Simulation summary

K2PdH4 (I4/mmm)
functional: r²SCAN
bulk modulus: 16 GPa

La3ScAs4 (C2/m)
functional: r²SCAN+rVV10
volume: 27 Å³/atom

PtCu2Al2 (I-42d)
functional: r²SCAN+rVV10
magnetic moment: 0.0 μB/atom

K2Zn3Po4 (P-4m2), no spin
functional: r²SCAN
formation energy: -0.6 eV/atom

Li6Cu5AuAs2OCl2 (#123)
functional: r²SCAN
calculated band gap: 0.0 eV

CoPd5Pb2Bi2Se4 (#5)
functional: GGA-PBEsol
bulk modulus: 63 GPa

stishovite (SiO2) (P42/mnm)
functional: the RPA on formation and cohesion (on r²SCAN's orbitals)
cohesive energy by the RPA: 6.07 eV per atom
formation energy by the RPA: -2.95 eV per atom
observed: cohesive energy 1809.7 kJ/mol (stishovite, 298 K, enthalpy of atomisation from thermochemical data), formation enthalpy -874.4 kJ/mol (stishovite, 298 K)

In2Sn2O5 (#13)
functional: r²SCAN+rVV10
magnetic moment: 0.0 μB/atom

FeF3 (#140)
functional: r²SCAN+U
volume: 14 Å³/atom
observed: FeF3 (R-3c): volume 12.98 Å³/atom (diffraction)

Nb2FeCo (P4/nmm)
functional: r²SCAN
remark: the magnetic order is undecided
magnetic moment: 0.6 μB/atom

NiSnSb2S6 (#146)
functional: r²SCAN+rVV10
volume: 23 Å³/atom

ScPt2Ga4 (#166)
functional: r²SCAN
formation energy: -0.8 eV/atom

WCo4Pd5 (#65)
functional: r²SCAN
remark: the magnetic order is undecided
largest atomic moment: 2.10 μB
magnetisation: 0.70 T
size of the spin polarisation at Fermi level: 57 %
lead of parallel spins over the best other order: 0.0 meV per magnetic atom

V2MoO4 (#9)
functional: r²SCAN+U
remark: the magnetic order is undecided
magnetic moment: 0.0 μB/atom

Y2Zn6Ge3 (#189)
functional: r²SCAN
magnetic moment: 0.0 μB/atom

Na2FeIrO6 (P21/c)
functional: r²SCAN+U
bulk modulus: 129 GPa

Be2GaAl5Si2N10 (#4)
functional: r²SCAN
volume: 10 Å³/atom

wurtzite InP (P63mc)
functional: AFQMC on cohesion (against r²SCAN+rVV10)
correction by AFQMC to the cohesive energy: -0.04 eV per atom

Fr4CuGaTe4 (#23)
functional: HSE
calculated least direct gap: 2.19 eV

Nb4VN6 (#188)
functional: r²SCAN
density: 7.09 g/cm³
energy above competing phases: 13 meV/atom
cohesive energy: 6.64 eV/atom
states at Fermi level: 0.22 per eV per atom

La2NiO5 (#12)
functional: r²SCAN+U
volume: 14 Å³/atom

LiFe2(PO4)3 (#148)
functional: r²SCAN+U
density: 3.11 g/cm³

Mg3WN4 (Pmn21)
functional: AFQMC on cohesion (with the RPA's size correction)
cohesive energy by AFQMC: 5.14 eV per atom
share of the cohesive energy that comes from correlation: 47 %

Ba2Sm2ZnNiMnFeO10 (P-4m2)
functional: r²SCANh
formation energy: -2.6 eV/atom